Calculated properties

1. titanium(IV) chloride (P2₁/c, no. 14): rev-vdW-DF2 (remark: has imaginary modes) volume 29.9 Å³/atom [experiment: volume 29.62 Å³/atom (150 K, diffraction)]
2. cupric bromide (C2/m, no. 12): rev-vdW-DF2 (remark: has imaginary modes; open d shells are described poorly without a U) volume 25.4 Å³/atom [experiment: volume 25.58 Å³/atom (293 K, diffraction)]
3. hexagonal cuprous phosphide: rev-vdW-DF2 volume 12.5 Å³/atom [experiment: volume 12.61 Å³/atom (diffraction)]
4. monoclinic cupric fluoride: rev-vdW-DF2 (remark: open d shells are described poorly without a U) volume 11.9 Å³/atom [experiment: volume 11.45 Å³/atom (diffraction)]
5. rutile-type ruthenium(IV) oxide: rev-vdW-DF2 (remark: open d shells are described poorly without a U) volume 10.5 Å³/atom [experiment: volume 10.46 Å³/atom (diffraction)]
6. alpha-zinc diphosphide: rev-vdW-DF2 volume 19.9 Å³/atom [experiment: volume 19.99 Å³/atom (diffraction)]
7. α-AlF3 (R-3c): rev-vdW-DF2 volume 10.9 Å³/atom [experiment: volume 10.92 Å³/atom (diffraction)]
8. cobalt iodide (C2/m, no. 12): rev-vdW-DF2 (remark: open d shells are described poorly without a U) volume 27.7 Å³/atom
9. TaH2 (Fm-3m): rev-vdW-DF2 volume 7.7 Å³/atom
10. cobalt triphosphide (Im-3, no. 204): rev-vdW-DF2 volume 14.4 Å³/atom [experiment: volume 14.33 Å³/atom (diffraction)]
11. hafnium tetrachloride (P2/c, no. 13): rev-vdW-DF2 (remark: has imaginary modes) volume 27.5 Å³/atom [experiment: volume 27.35 Å³/atom (diffraction)]
12. Ti₇Cl₁₆ (Pnnm, no. 58): rev-vdW-DF2 (remark: open d shells are described poorly without a U) volume 20.7 Å³/atom [experiment: volume 21.57 Å³/atom (diffraction)]
13. titanium dichloride (R3m, no. 160): rev-vdW-DF2 volume 19.1 Å³/atom
14. tetragonal trinickel phosphide: rev-vdW-DF2 volume 10.9 Å³/atom [experiment: volume 10.98 Å³/atom (diffraction)]
15. α-boron trioxide: rev-vdW-DF2 (remark: has imaginary modes) volume 9.2 Å³/atom [experiment: volume 9.05 Å³/atom (diffraction)]
16. tantalum dioxide (I4₁/a, no. 88): rev-vdW-DF2 volume 11.8 Å³/atom [experiment: volume 11.31 Å³/atom (diffraction)]
17. orthorhombic tantalum(V) nitride: rev-vdW-DF2 volume 12.9 Å³/atom [experiment: volume 12.82 Å³/atom (diffraction)]
18. Mo₈P₅ (Pm, no. 6): rev-vdW-DF2 volume 14.3 Å³/atom [experiment: volume 14.29 Å³/atom (diffraction)]
19. nickel monoaluminide (Pm-3m, no. 221), CsCl prototype: r2SCAN meta-GGA volume 11.7 Å³/atom [experiment: volume 11.96 Å³/atom (diffraction)]
20. Ag (Fm-3m): RPBE volume 18.7 Å³/atom [experiment: volume 16.87 Å³/atom (diffraction)]
21. RhZn₁₃ (C2/m, no. 12): rev-vdW-DF2 volume 14.7 Å³/atom
22. alpha-niobium subcarbide (Pnma, no. 62): rev-vdW-DF2 volume 14.0 Å³/atom
23. ruthenium aluminide (Pm-3m, no. 221), CsCl prototype: RPBE volume 13.8 Å³/atom [experiment: volume 13.39 Å³/atom (diffraction)]
24. C40 vanadium disilicide (P6₂22, no. 180): rev-vdW-DF2 volume 12.7 Å³/atom [experiment: volume 12.82 Å³/atom (diffraction)]